DFT results

HSE gives orthorhombic Co₂CuTi₂ [Immm] (on the lattice of Ti2Co2Al) a computed band gap of 0.0 eV.

r²SCAN predicts that rhombohedral BaPd₂Si [R3̄m] has a density of states within about 0.2 eV of the Fermi level of 0.559 states/eV per atom, a mean Fermi velocity of 6.056 10⁵ m/s, a Drude plasma energy (mean over directions) of 5.859 eV, a Drude plasma energy (in the basal plane) of 7.048 eV, a resistivity times mean free path, ρλ (mean over directions) of 11.48 10⁻¹⁶ Ω m² and a resistivity times mean free path, ρλ (in the basal plane) of 8.062 10⁻¹⁶ Ω m².

PET-OMat-S (machine-learned potential) gives trigonal Nb₅S₆Ta [P3̄1m] a shear modulus (Hill average) of 100.8 GPa, a Young's modulus (Hill average) of 253.8 GPa, a highest zone-centre vibration of the computed cell of 377.4 cm⁻¹, an energy of mixing from NbS and TaS in the P63/mmc structure of -1.492 meV/atom, a Poisson's ratio (Hill average) of 0.259 and a longitudinal speed of sound in a polycrystal of 6.463 km/s.

HSE gives cubic Cl₆Fr₂InTl [Fm3̄m] a lowest optical phonon at the zone centre (negative if imaginary) of -28.09 cm⁻¹.

r²SCAN gives orthorhombic Li₅NaPo₂Te [Imm2] a mean electronic relative permittivity of 4.882 and a long-wavelength refractive index (mean over directions) of 2.209.

vdW-DF2 predicts that L10 PtV (+4.5% biaxial strain in the (100) plane) has a volume of 17 Å³/atom. Measurements on unstrained PtV (P4/mmm) find a volume of 14.08 Å³/atom (diffraction).

r²SCAN predicts that orthorhombic ordered Ga₀.₇₅Al₀.₂₅Sb₀.₂₅As₀.₇₅ [Amm2] has a volume of 24 Å³/atom.

PET-OMat-S+D3(BJ) (machine-learned potential) gives rhombohedral ordered In₀.₆Al₀.₄P₀.₄As₀.₆ [R3m] (-0.5% biaxial strain in the (0001) plane) a lowest optical phonon at the zone centre (negative if imaginary) of 32.39 cm⁻¹.

PET-OMAD-S (machine-learned potential) gives cubic In₄LaY [F4̄3m] a volume of 25 Å³/atom.

PET-OMat-S (machine-learned potential) gives MgIn8 [I4/mmm] a formation energy of 0.0 eV/atom.

GGA-PBEsol predicts that trigonal ordered Cd₀.₁₂₅Zn₀.₈₇₅S₀.₆₂₅Se₀.₃₇₅ [P3m1] has a hole mass (harmonic mean over directions) of 0.383 m_e.

HSE06+D3(BJ) predicts that monoclinic Al₂SSe₂ [Cm] has a computed band gap of 2.9 eV.